DFT-r2SCAN gives AgCs$_{2}$F$_{4}$ in Cmce (remark: the magnetic order is undecided) a largest atomic moment of 0.56 μB, a magnetisation of 0.08 T and a lead of parallel spins over the best other order of 0.0 meV per magnetic atom. Measurements on AgCs2F4 (Cmce) find a saturation moment per atom of 0.1143 μB (K2NiF4-type layered perovskite, powder, 5 K, field-magnetization scan).
DFT-r2SCAN gives CsCuGd$_{2}$S$_{4}$ in Cmcm a largest atomic moment of 6.96 μB, a magnetisation of 0.00 T and a lead of parallel spins over the best other order of -4 meV per magnetic atom.
r2SCAN+rVV10 predicts that NbTeSe in R3m (remark: the magnetic order is undecided) has a largest atomic moment of 0.51 μB, a magnetisation of 0.13 T, a size of the spin polarisation at Fermi level of 66 % and a lead of parallel spins over the best other order of 2 meV per magnetic atom.
DFT-r2SCAN gives DyFe4Al8 in I4/mmm, no. 139 (remark: 4f moments left out) a largest atomic moment of 1.99 μB, a magnetisation of 0.43 T, a size of the spin polarisation at Fermi level of 46 % and a lead of parallel spins over the best other order of 5 meV per magnetic atom.
DFT-r2SCAN gives CoNiTi$_{2}$ in P4/mmm a largest atomic moment of 1.47 μB, a magnetisation of 0.00 T, a size of the spin polarisation at Fermi level of 0.00 % and a lead of parallel spins over the best other order of -22 meV per magnetic atom.
DFT-r2SCAN predicts that Co$_{3}$Ni$_{2}$Y in P6/mmm has a largest atomic moment of 1.87 μB, a magnetisation of 0.82 T, a size of the spin polarisation at Fermi level of 68 % and a lead of parallel spins over the best other order of 26 meV per magnetic atom.
r2SCAN+rVV10 predicts that AlCr$_{3}$Mn$_{2}$Se$_{8}$ in R$\bar{3}$m has a largest atomic moment of 4.22 μB, a magnetisation of 0.74 T and a lead of parallel spins over the best other order of 2 meV per magnetic atom.
DFT-r2SCAN gives Mn$_{4}$N$_{3}$ in P4/mmm a largest atomic moment of 3.38 μB, a magnetisation of 0.09 T, a size of the spin polarisation at Fermi level of 26 % and a lead of parallel spins over the best other order of -211 meV per magnetic atom.